Boltzmann equation in r2SCAN run on Al2MoO6 (P42/mnm) finished: r2SCAN BTE coherent share of κ_lat at room temperature = 6.84 %, max-to-min anisotropy ratio of the phonon thermal conductivity at room temperature from r²SCAN BTE calculations = 1.23, minimum principal component of κph(300 K) from the BTE at the r²SCAN level = 9.76 W/(m K), mean phonon Γ/ω at room temperature (r2SCAN BTE) = 2.13 %, r2SCAN BTE lattice thermal conductivity at room temperature, averaged over x, y and z = 11.28 W/(m K)
r2SCAN+U+rVV10 run on spinel nickel germanate (310) surface finished: specific surface energy = 2.2 J/m2
DD-RSH-CAM with spin-orbit coupling run on wurtzite-stannite Ag2ZnGeS4 finished: calculated E_gap = 2.4 eV [expt.: Ag2ZnGeS4 (tetragonal, I-42m): band gap 2.5 eV]
r2SCAN run on cubic ThAl2 (No. 227) finished: formation energy from the elements = -0.4 eV/atom [expt.: ThAl2 (P6/mmm): formation enthalpy -140 kJ/mol (298 K, direct synthesis calorimetry)]
Boltzmann equation in r2SCAN+rVV10, with Cd's mass set to 24.3 run on monoclinic Mg2CdSe3 (No. 9), temperature: 300, mass of: Cd, mass: 24.3 finished: 4-phonon to total scattering rate ratio τ_4ph⁻¹/τ_tot⁻¹ for heat-carrying modes with one element's mass rescaled (phonon BTE, r2SCAN, 300 K) = 19.9 %, phonon mean free path at 50% cumulative lattice thermal conductivity at room temperature (BTE, r2SCAN, one element's mass changed) = 101.6 nm, lattice thermal conductivity along the a axis at room temperature from the Boltzmann transport equation in r2SCAN with the atomic mass of one element changed = 12.64 W/(m K), b-axis lattice thermal conductivity at room temperature (BTE, r2SCAN) with the atomic mass of one element changed = 12.43 W/(m K), κph ∥ c (300 K, phonon BTE, DFT-r2SCAN, modified mass for one element) = 12.41 W/(m K)
Boltzmann equation in r2SCAN run on rhombohedral Y6WO12 (No. 148) finished: r2SCAN BTE coherent share of κ_lat at room temperature = 11.86 %, max-to-min anisotropy ratio of the phonon thermal conductivity at room temperature from r²SCAN BTE calculations = 1.33, minimum principal component of κph(300 K) from the BTE at the r²SCAN level = 4.06 W/(m K), mode-averaged phonon linewidth normalized by frequency at room temperature with the r2SCAN meta-GGA = 2.5 %, r2SCAN BTE lattice thermal conductivity at room temperature, averaged over x, y and z = 4.51 W/(m K)
r2SCAN+U run on mullite-type Bi2Fe2Al2O9 finished: largest site-resolved magnetic moment = 3.97 μ_B, μ0M = 0.00 T, magnetic energy difference ΔE = E_other − EFM (lowest-energy other order) = -15 meV per magnetic atom
HSE06 run on monoclinic AgZnInSe3 (No. 8) finished: calculated E_gap = 0.9 eV
DD-RSH-CAM with spin-orbit coupling run on trigonal CsPbLaF6 (No. 143) finished: calculated difference between the lowest direct and fundamental band gaps (E_dir − Eg) in DD-RSH-CAM = 0.02 eV
r2SCAN run on hexagonal Sc6FeSb2 (No. 189) finished: shear modulus of elasticity = 45 GPa, Young's modulus = 113 GPa
HSE06, with r2SCAN's spin-orbit correction run on trigonal Y2ScN3 (No. 164) finished: calculated bandgap of the photodiode absorber = 0.97 eV
r2SCAN run on monoclinic La2IrGa (No. 11) finished: charge-current spin polarization Pj (majority spin positive) = 0.00 %, minimum directional plasma frequency = 2.72 eV, ωp (maximum over directions) = 3.90 eV, electron mean free path–resistivity product λρ_0 = 18.4 10⁻¹⁶ Ω m², ρ × λ (best axis) = 13.5 10⁻¹⁶ Ω m², product of bulk resistivity and mean free path along the least favourable axis = 23.7 10⁻¹⁶ Ω m²